Simulation summary

Compound & Symmetry & Functional & Remark & Result & experiment \\
\hline
roquesite (CuInS₂) & - & revPBE & - & volume per atom 22.4 Å³/atom & volume = 21.04 Å³/atom (diffraction) \\
Eu & Im3̄m, No. 229 & AM05 & in its own antiferromagnetic order & magnetic moment per atom 0.00 Bohr magnetons per atom & - \\
NaH₃Se₂O₆ & P2₁/c, No. 14 & PBE0 & - & calculated E_g (direct) 6.87 eV & optical gap = 4.95 eV (α, single crystal, 293 K, optical absorption edge) \\
inverse spinel NiFe₂O₄ & Imma, No. 74 & HSE06+D3 & D3 may have made this false; the highest polar mode's & zone-center transverse-optic mode frequency ω_TO 707 cm^-1 & - \\
Li₃NiCoMnO₆ & C2, No. 5 & DFT-HSE06 & without LO-TO splitting & highest optical phonon frequency at Γ 632 cm^-1 & - \\
Tl₃CuNb₂Se₁₂ & P2₁/c, No. 14 & r2SCANh & - & volume per atom 27.8 Å³/atom & volume = 26.09 Å³/atom (175 K, diffraction) \\
tetragonal TlInSe2 & I4/mcm & vdW-DF-cx & - & isotropic shear modulus 16.2 GPa; effective isotropic Young modulus Y 41.4 GPa; Poisson coefficient ν in the isotropic approximation 0.278; elastic tensor component C11 48.5 GPa; elastic tensor component C12 18.4 GPa; elastic tensor component C13 18.3 GPa & C11 = 42.11 GPa (single crystal, ultrasonic pulse-echo overlap), C12 = 12.59 GPa (single crystal, ultrasonic pulse-echo overlap), C13 = 8.93 GPa (single crystal, ultrasonic pulse-echo overlap) \\
LiBO2 & P21/c & r2SCAN+D4 & - & formation enthalpy -2.57 eV atom⁻¹ & formation enthalpy = -1032.2 kJ/mol (298.15 K) \\